Simulation summary

With PET-OMat-S+D3(BJ) (machine-learned potential), we obtain for orthorhombic ordered Mg0.5Zn0.5O (Pmc2_1, no. 26) (-2% uniaxial strain parallel to [100]) a volume per atom of 11.9 Å³ per atom.
Calculations on trigonal MoSiC2 (P3m1, no. 156) (at 4 gigapascals) with PET-MAD-S 1.6 (machine-learned potential) yield a volume per atom of 11.3 Å³ per atom.
Calculations on tetragonal Fe2Co3Ni3 (P4mm, no. 99) (-2.25% uniaxial strain parallel to [110]) with MEAM (force field) yield a volume per atom of 11.1 Å³ per atom.
With PBEsol, we obtain for CuSbTe2 (R-3m) a volume per atom of 24.5 Å³ per atom.
With PET-OMAD-S+D3(BJ) (machine-learned potential), we obtain for orthorhombic BST50 (BaSrTi2O6) (Amm2, no. 38) (biaxially strained by +3% in the (001) plane) a volume per atom of 12.5 Å³ per atom.
Experimentally, GeO2 (P3121) has a volume of 13.54 Å³/atom (298 K, diffraction). With rigid-ion Morse (force field), we obtain for α-quartz germania a volume per atom of 16.6 Å³ per atom.
With r2SCAN, we obtain for SnGe (F-43m) a volume per atom of 28.8 Å³ per atom.
With PBEsol, we obtain for BaSr2Sn3O9 (P4/mmm) (+2.4% uniaxial strain along [110]) a volume per atom of 13.8 Å³ per atom.
With r2SCAN, we obtain for monoclinic ordered NiSi0.25Ge0.75 (Pm, no. 6) (biaxially strained by -2% in the (001) plane) a volume per atom of 12.7 Å³ per atom.
Experimentally, YAlO3 (P63/mmc) has a volume of 12.34 Å³/atom (diffraction). Calculations on YAlO3 (R32) with MACE-MPA-0+D3(BJ) (machine-learned potential) yield a volume per atom of 11.5 Å³ per atom.
With PBE+U, we obtain for hexagonal Ba3TiCr2O9 (P6_3/mmc, no. 194) a volume per atom of 13.1 Å³ per atom.
With LDA, we obtain for tetragonal Pd2NCl (P-4m2, no. 115) a volume per atom of 14.5 Å³ per atom.
Calculations on La-123 (La-123) (-2% uniaxial strain parallel to [001]) with PET-MAD-S 1.6 (machine-learned potential) yield a volume per atom of 13.6 Å³ per atom.
With PBE, we obtain for cubic LaLi2In (Fm-3m, no. 225) a volume per atom of 22.9 Å³ per atom.
In experiments on unstrained Nb2O5 (C2/c), the volume is 11.91 Å³/atom (diffraction). Calculations on orthorhombic niobium(V) oxide (Nb2O5) (Cmmm, no. 65) (-2.4% uniaxial strain parallel to [100]) with PBE yield a volume per atom of 14.0 Å³ per atom.
With AM05, we obtain for cubic ScPb2SbO6 (Fm-3m, no. 225) a volume per atom of 13.2 Å³ per atom.
Calculations on cubic Li3SrAlTe4 (P-43m, no. 215) (biaxially strained by -2% in the (001) plane) with LDA yield a volume per atom of 29.4 Å³ per atom.
With RPBE, we obtain for MgZn3HfO6 (R3m) a volume per atom of 12.6 Å³ per atom.
With SevenNet-l3i5+D3(BJ) (machine-learned potential), we obtain for rhombohedral InLiH2F2 (R3m, no. 160) a volume per atom of 12.0 Å³ per atom.
Measurements on Cu (Fm-3m) find a volume of 11.81 Å³/atom (diffraction). With GFN1-xTB (tight binding), we obtain for hcp copper (initial structure: hcp) a volume per atom of 14.0 Å³ per atom.
In the lab, unstrained YCo5 (P6/mmm) shows a volume of 13.88 Å³/atom (diffraction). With PBEsol, we obtain for CaCu5-type YCo5 (-2.25% uniaxial strain parallel to [0001]) a volume per atom of 13.0 Å³ per atom.
Measurements on unstrained BaO2 (I4/mmm) find a volume of 16.52 Å³/atom (diffraction). With PBE, we obtain for tetragonal barium peroxide (I4/mmm, no. 139) (+3% uniaxial strain parallel to [110]) a volume per atom of 17.2 Å³ per atom.
With MEAM (force field), we obtain for MnFe2 (C2/m) a volume per atom of 12.0 Å³ per atom.
Measurements on Ti (P63/mmc) find a volume of 17.66 Å³/atom (diffraction). With LDA, we obtain for hexagonal close-packed titanium a volume per atom of 16.1 Å³ per atom.
With SevenNet-l3i5 (machine-learned potential), we obtain for MoHfCN (P4/mmm) a volume per atom of 11.4 Å³ per atom.
With PBE, we obtain for monoclinic ordered Sc0.75In0.25N (C2/m, no. 12) (at 1.5 gigapascals) a volume per atom of 11.8 Å³ per atom.
In the lab, BaMn2P2 (I4/mmm) shows a volume of 21.29 Å³/atom (diffraction). With PBEsol, we obtain for trigonal BaMn2P2 (P-3m1, no. 164) a volume per atom of 18.5 Å³ per atom.
With PET-OMat-S (machine-learned potential), we obtain for Ag2MgZnH6 (Fm-3m) a volume per atom of 10.3 Å³ per atom.
Calculations on BaCa2MnAs3 (Pnma) with PBE yield a volume per atom of 27.9 Å³ per atom.
Calculations on monoclinic ordered NbAs0.25P0.75 (Cc, no. 9) (Cc chemical order, 50% hetero-pairs) with PBE yield a volume per atom of 16.4 Å³ per atom.
With PBEsol, we obtain for monoclinic ordered PtGe0.5Si0.5 (P2_1/m, no. 11) a volume per atom of 15.8 Å³ per atom.
Calculations on rhombohedral Li2CdZnF6 (R3, no. 146) (biaxially strained by -1.5% in the (11-20) plane) with PBEsol yield a volume per atom of 10.9 Å³ per atom.